{"formula": "Li2PtO3", "sg": "C2/m", "xc": "B3LYP", "calculated lowest direct band-gap energy E_dir [eV]": 4.104, "lab value": "band gap 2.3 eV (UV-visible reflectance)"}
{"formula": "AlB2P3", "sg": "P3m1", "case": "-0.75% uniaxial strain along [0001]", "xc": "HSE06", "calculated energy gap [eV]": 0.92}
{"formula": "As2Te2Se", "sg": "Immm", "xc": "MACE-MPA-0 (machine-learned potential)", "K0 [GPa]": 39}
{"formula": "TiNbRu", "sg": "I4mm", "xc": "r2SCAN", "remark": "without LO-TO splitting", "highest phonon wavenumber at q = 0 (without LO–TO splitting) [cm⁻¹]": 314}
{"formula": "Ba4Te3S", "sg": "Pm-3m", "xc": "PBEsol", "volume per atom [Å^3/atom]": 39.6}
{"formula": "NbPt2", "sg": "I4/mmm", "xc": "PET-OMAD-S (machine-learned potential)", "lowest optical phonon frequency at Γ (imaginary shown as negative) [cm⁻¹]": 109.9}
{"formula": "PbSi7C2Ge6", "sg": "Imm2", "xc": "HSE06", "electronic density of states near the Fermi level (within about 0.4 eV) [states/eV per atom]": 0.152}
{"formula": "SnS2", "sg": "Pbcn", "xc": "rSCAN", "volume per atom [Å^3/atom]": 22.3}
{"formula": "Rb2CaCl2I2", "sg": "I4/mmm", "case": "+2% biaxial strain in the (001) plane", "xc": "PBEsol", "remark": "without LO-TO splitting", "highest phonon wavenumber at q = 0 (without LO–TO splitting) [cm⁻¹]": 239}
{"formula": "hexagonal close-packed Mg", "case": "-3.6% uniaxial strain along [11-20], other dimensions held", "xc": "EAM (force field)", "E_strain [meV per atom]": 5.661, "uniaxial stress σ (positive in tension) [GPa]": -2.056}
{"formula": "Co4Al2InGe", "sg": "Pmmm", "xc": "r2SCAN+rVV10", "electronic density of states near the Fermi level (within about 0.4 eV) [states/eV per atom]": 0.401, "spin polarization ratio near the Fermi energy [%]": 14.94, "highest spin moment of any atom [Bohr magnetons]": 0.913}
{"formula": "Ti4O2PSe", "sg": "P-6m2", "case": "on the lattice of Ti4C2PSe", "xc": "TPSS", "electronic density of states near the Fermi level (within about 0.2 eV) [states/eV per atom]": 0.709}
{"formula": "ZrTi2SSe5", "sg": "P3m1", "xc": "HSE06+D3(BJ)", "elastic stiffness c44 [GPa]": 23.57, "VRH Poisson's ratio": 0.191}
{"formula": "Cu2GeSe3", "sg": "P31m", "xc": "HSE06", "remark": "doubtful: it includes the strain energy of another functional's geometry", "heat of formation [eV/atom]": -0.24, "lab value": "Cu2GeSe3 (Cc): formation enthalpy -173.9 kJ/mol (powder, 298 K, EMF with a solid Cu+ electrolyte)"}
{"formula": "VPd2Ni", "sg": "P4/mmm", "xc": "PBEsol+SOC", "electronic density of states near the Fermi level (within about 0.2 eV) [states/eV per atom]": 1.331}
{"formula": "VTiSiC3", "sg": "P3m1", "case": "+1.2% shear strain between [11-20] and [1-100]", "xc": "MS2", "electronic density of states near the Fermi level (within about 0.2 eV) [states/eV per atom]": 0.349}
{"formula": "ScSBr", "sg": "C2/m", "xc": "LDA", "calculated energy gap [eV]": 2.00}
{"formula": "La2CuSi3", "sg": "P-6m2", "xc": "r2SCAN", "phonon-limited in-plane resistivity ρab at 300 K [μΩ-cm]": 24.58, "phonon contribution to the c-axis resistivity at 300 K [μΩ-cm]": 261.2, "mean free path of electrons at 300 K [nm]": 5.508}
{"formula": "SbCu", "sg": "P6_3/mmc", "xc": "vdW-DF3-opt2", "electronic density of states near the Fermi level (within about 0.2 eV) [states/eV per atom]": 0.427, "Fermi-surface average of vF [10⁵ m/s]": 7.966}
{"formula": "Cd2GeSiSb4", "sg": "I-4", "xc": "PET-MAD-S 1.6 (machine-learned potential)", "lowest optical phonon frequency at Γ (imaginary shown as negative) [cm⁻¹]": 42.51, "κl,avg (300 K) [W/(m·K)]": 7.198, "lattice contribution to the thermal conductivity normal to the c axis at 300 K [W/(m·K)]": 7.430, "lattice thermal conductivity in the c direction at 300 K [W/(m·K)]": 6.733, "mean phonon thermal conductivity κph at 300 K, excluding phonon-isotope scattering [W/(m·K)]": 7.309}
{"formula": "Mn2FeAl", "sg": "P4/mmm", "xc": "HISS", "remark": "doubtful: it relaxed to a cell whose proportions differ from the given one's by over 8%", "electronic density of states near the Fermi level (within about 0.2 eV) [states/eV per atom]": 0.247, "spin polarization ratio near the Fermi energy [%]": -5.87, "highest spin moment of any atom [Bohr magnetons]": 4.256}
{"formula": "Cr2Ni", "sg": "Fd-3m", "case": "on the lattice of Cr2Ir", "xc": "HSE06", "calculated energy gap [eV]": 0.00}
{"formula": "RbK2OCl", "sg": "P4/mbm", "xc": "PBEsol", "Debye temperature from elastic constants [K]": 233.7}
{"formula": "Ga2Al4N3As3", "sg": "Cm", "case": "+0.8% uniaxial strain along [100]", "xc": "HISS", "volume per atom [Å^3/atom]": 15.9}
{"formula": "Ga2NAs", "sg": "P-4m2", "case": "+1.5% shear strain between [110] and [001]", "xc": "SCAN0", "calculated lowest direct band-gap energy E_dir [eV]": 1.405}
{"formula": "Ti2Mo2S5Te3", "sg": "P3m1", "case": "+0.75% uniaxial strain along [1-100]", "xc": "rVV10", "volume per atom [Å^3/atom]": 22.0}
{"formula": "CdPdAu6", "sg": "I4/mmm", "xc": "rVV10", "remark": "doubtful", "electronic density of states near the Fermi level (within about 0.2 eV) [states/eV per atom]": 0.331}
{"formula": "Rh2ZnAl", "sg": "Fm-3m", "case": "+2% uniaxial strain along [001]", "xc": "MACE-MPA-0 (machine-learned potential)", "lowest optical phonon frequency at Γ (imaginary shown as negative) [cm⁻¹]": 174.5}
{"formula": "Mo3WSe12", "sg": "P-1", "xc": "r2SCAN", "heat of formation [eV/atom]": -0.23}
{"formula": "CsGaSe2", "sg": "C2/c", "case": "at 2 GPa", "xc": "PBEsol", "calculated energy gap [eV]": 2.35}
{"formula": "Li3NbS3Te", "sg": "R3m", "xc": "PBEsol+DMFT", "largest lasting magnetic moment of any d shell in the paramagnetic regime [Bohr magnetons]": 0.067, "largest instantaneous d-shell magnetic moment [Bohr magnetons]": 1.668}
{"formula": "LiVSe3", "sg": "Cm", "xc": "PET-MAD-S 1.6 (machine-learned potential)", "remark": "without LO-TO splitting", "highest phonon wavenumber at q = 0 (without LO–TO splitting) [cm⁻¹]": 424}